Calculated properties

Compound & Space group & Case & Functional & Calculated band-gap energy [eV] & measured \\
\hline
Pb4SnSe5 & I4/mmm & -1% biaxial strain in the (001) plane & HSE06 & 0.38 & - \\
CuAlCl₂Br₂ & Cm & cell parameters taken from CuGaCl₂Br₂ & PBEsol0 & 3.79 & unstrained CuAlCl2Br2 (alloy, P-42c): optical gap = 4.39 eV (diffuse reflectance onset) \\